Simulation summary

Within revPBE0, CsBeAs [P-6m2] is found to have a calculated smallest direct gap of 2.402 eV. Within DFT-HSE06, Mg2Hg3S4Te [R3m] is found to have a calculated smallest direct gap of 0.438 eV and a hole mass (harmonic mean over directions) of 0.396 m_e. Within GFN1-xTB (tight binding), w-BN [P63mc] (+2.4% uniaxial strain along [1-100]) is found to have a calculated smallest direct gap of 8.987 eV. In the lab, BN (hexagonal (layered), P63/mmc) shows a smallest direct gap of 6.42 eV (film, 300 K, photocurrent excitation spectroscopy). Within RS-DDH, monoclinic HfO2 is found to have a calculated smallest direct gap of 6.193 eV. In experiments on it, the smallest direct gap is 5.61 eV (monoclinic, powder, 300 K, diffuse reflectance). Within DFT-HSE06, Zn4SbPN6 [Cm] is found to have a calculated smallest direct gap of 2.892 eV. Within DFT-r2SCAN, ScInWO6 [P-31c] is found to have a calculated smallest direct gap of 3.204 eV. Mg2Ga2S2Se3 [P-3m1] was studied in rVV10, where its calculated smallest direct gap equals 0.290 eV. Within DFT-HSE06, ordered In0.2Ga0.8Sb [I-4m2] is found to have a calculated smallest direct gap of 0.568 eV. Cs2ZnO2 [Ibam] was studied in DD-RSH-CAM, where its calculated smallest direct gap equals 5.058 eV. ZnAl2GeN4 [I-42m] was studied in r2SCAN+SOC, where its calculated smallest direct gap equals 3.369 eV. Within r2SCAN+D3(BJ), BiScO2S [P4mm] is found to have a calculated smallest direct gap of 2.941 eV. Within HSE06+D3(BJ), Sb4Se3 [Pnma] (at 1.5 gigapascals) is found to have a calculated smallest direct gap of 1.450 eV. Within WC, ordered CdS0.5Te0.5 [P-4m2] (uniaxial strain ε = +2.4% along [100]) is found to have a calculated smallest direct gap of 0.370 eV. Within DFT-r2SCAN, Sr2YAgSe4 [P2/m] (at 4 GPa) is found to have a calculated smallest direct gap of 1.460 eV. KRhSe2 [P-3m1] was studied in DFT-HSE06, where its calculated smallest direct gap equals 2.118 eV. GaAlB2P4 [Amm2] (-3% equibiaxial strain in (001), other strain components zero) was studied in DFT-r2SCAN, where its calculated smallest direct gap equals 0.933 eV. Within DFT-r2SCAN, In4Al3P6As [Cm] (on the lattice of In4Al3P6Sb) is found to have a calculated smallest direct gap of 1.679 eV. ordered Mg0.5Zn0.5O [P4/nmm] (at 2 gigapascals) was studied in DFT-PBEsol, where its calculated smallest direct gap equals 3.121 eV. As measured, Mg0.5Zn0.5O (alloy, P63mc) has a band gap of 4.5 eV (film). ordered Si0.125Ge0.875 [P-4m2] (at 4 gigapascals) was studied in DD-RSH-CAM, where its calculated smallest direct gap equals 0.935 eV. Zn3SSe2 [P3m1] was studied in revM11, where its calculated smallest direct gap equals 7.069 eV. Hf2PtS4Se2 [P3m1] was studied in DD-r2SCANH, where its calculated smallest direct gap equals 2.043 eV. Within r2SCAN+rVV10, Sc2Se3 [Pnma] (+4.5% biaxial strain parallel to (001)) is found to have a calculated smallest direct gap of 0.496 eV. As measured, unstrained Sc2Se3 (Fddd) has a band gap of 2.13 eV. Sr2GeO4 [P21/c] was studied in PBEsol+D3(BJ), where its calculated smallest direct gap equals 3.789 eV. MgLuAlO4 [Imma] was studied in DFT-PBEsol, where its calculated smallest direct gap equals 3.090 eV. Within mTASK, BeCd3S4 [P-43m] is found to have a calculated smallest direct gap of 3.593 eV. OsGe [P213] (in the OsSi lattice) was studied in WC, where its calculated smallest direct gap equals 0.433 eV. GeSe2O6 [P21/c] (+1% biaxial strain parallel to (100)) was studied in DFT-HSE06, where its calculated smallest direct gap equals 5.803 eV. When unstrained GeSe2O6 (P21/c) is measured, the band gap is 5.27 eV (powder, optical diffuse reflectance). Within DD-r2SCANH, Ca3AsBrCl2 [P4/mmm] is found to have a calculated smallest direct gap of 3.440 eV. Within HSE12s, MgZn4Se3Te2 [Cm] (+2% equibiaxial strain in (001), other strain components zero) is found to have a calculated smallest direct gap of 2.188 eV. Within DFT-HSE06, Ba2ZrS2Te2 [I4/mmm] is found to have a calculated smallest direct gap of 0.628 eV. Within DD-PBE0, Ag2CdSiSe3Te [Cm] (+3% biaxial strain parallel to (100)) is found to have a calculated smallest direct gap of 1.115 eV. Within DFT-HSE06, ZnAlBTe4 [I-4] is found to have a calculated smallest direct gap of 2.398 eV.